[GGA-PBEsol] SrAuH₃ (R3m): theoretical smallest direct gap = 2.246 eV
[HSE06] BeMg3S2Se2 (R3m): theoretical smallest direct gap = 3.789 eV
[LDA] ordered AgTe₀.₂₅S₁.₇₅ (P1), ε_biax = +1.2% in the (001) plane: theoretical smallest direct gap = 1.094 eV
[HSE06] Na₂TiTeO₆ (R3), ε_biax = -2.4% in the (0001) plane: theoretical smallest direct gap = 4.782 eV, energy difference ΔE with respect to the unstrained lattice = 14.23 meV per atom, average in-plane stress (tensile positive) = -7.799 GPa
[HSE06] AlTaO₄ (Cmmm), keeping the GaTaO₄ lattice: theoretical smallest direct gap = 3.488 eV
[AM05] InGaAlP₃ (Cm): theoretical smallest direct gap = 1.650 eV
[HSE06] ordered CdS₀.₂₅Te₀.₇₅ (Amm2): theoretical smallest direct gap = 1.104 eV
[mBJ] ZnGa₂GeN₄ (I4̄2m), ε_biax = +1.5% in the (001) plane: theoretical smallest direct gap = 2.740 eV [experimental value: unstrained ZnGa2GeN4 (alloy, P63mc): band gap = 3.02 eV]